Task: estimate the hybrid DFT (HSE06) result for Be5Hg3S7Se (P3m1, trigonal) ((10-10)-plane biaxial strain: +0.8%).
Answer: length of lattice vector c 25.42 angstrom, crystal density 5.271 g/cm³, mean nearest-neighbour distance 2.209 angstrom, smallest first-neighbour distance of mercury 2.463 angstrom, maximum first-shell bond length around mercury 2.527 angstrom and (10-10) out-of-plane strain -0.656 %

Task: estimate the DFT (r2SCAN) result for Ga2Zr3 (P4/mbm, tetragonal).
Answer: atomic volume 19.9 Å³ per atom
Measurements on Ga2Zr3 (P4/mbm) find a volume of 19.94 Å³/atom (diffraction).

Q: What does SOGGA give for AlHf2Zn (P4/mmm, tetragonal)?
A: The electronic density of states near the Fermi level (within about 0.2 eV) is 0.785 states/eV per atom, the average Fermi velocity is 3.699 10⁵ m/s and the total-energy difference E − E_Pmmm is -6.83 meV per atom.

Q: What does DFT (r2SCAN) give for As3Hf8Ni4P (Cm, monoclinic) ((001)-plane biaxial strain: -0.75%)?
A: The atomic volume is 16.7 Å³ per atom.

Q: What does DFT (r2SCAN) give for K4SeTe3 (Pm, monoclinic)?
A: The ΔEf is -1.02 eV/atom.

Task: estimate the hybrid DFT (HSE06) result for Ca3Pd8Pt (R-3m, rhombohedral).
Answer: atomic volume 18.4 Å³ per atom

Q: What does hybrid DFT (HSE06) give for Ce3GeN (Pm-3m, cubic) (remark: doubtful: it includes the strain energy of another functional's geometry)?
A: The ΔEf is -1.33 eV/atom.

Task: estimate the DFT (r2SCAN) result for Ba5S2Se2Te (Immm, orthorhombic).
Answer: calculated smallest direct gap 2.340 eV